DFT results

Crystal & Space group & Case & Theory & Remark & CBM effective mass [mₑ] & measured \\
\hline
ordered Ba0.5Ca0.5Mg2P2 & #10 & +1% biaxial strain in the (100) plane & PBE+D3 & - & 0.34 & - \\
ordered Ge0.3Si0.7 & #8 & -1.2% uniaxial strain along [100] & GFN1-xTB (tight binding) & doubtful: the gap is so narrow that the bands may be inverted & 0.33 & - \\
CdZn2SeTe2 & #8 & -2.4% biaxial strain in the (010) plane & r²SCAN & - & 0.11 & - \\
ordered In0.5Ga1.5O3 & #146 & +3% biaxial strain in the (0001) plane, other dimensions held & LDA & - & 0.18 & - \\
YSc2In2N5 (yttrium scandium indium nitride) & #44 & +2% biaxial strain in the (001) plane & r²SCAN & - & 0.33 & - \\
ZnO (zinc oxide) & #166 & on the lattice of NiO & LDA & - & 0.25 & unstrained ZnO (P63mc): electron mass 0.3 m_e \\
SnC8Si & P1 & P1 order with 80% unlike pairs & r²SCAN & - & 0.44 & - \\
Zr3Se2S4 & #2 & +0.5% biaxial strain in the (001) plane & TASK & doubtful & 0.67 & - \\
WTe2 (tungsten telluride) & - & 2D sheet, -1.5% biaxial strain in its plane & PBE+SOC & doubtful & 0.40 & - \\
Ba2AlTaO6 (barium aluminum tantalum oxide) & #123 & - & vdW-DF-C09 & - & 0.40 & - \\
GaNbO4 (gallium niobium oxide) & #26 & +1.5% shear strain between [100] and [010] & GGA-PBEsol & doubtful & 2.38 & - \\
SnSi5C6 & #156 & at 6 GPa & GFN1-xTB (tight binding) & - & 0.73 & - \\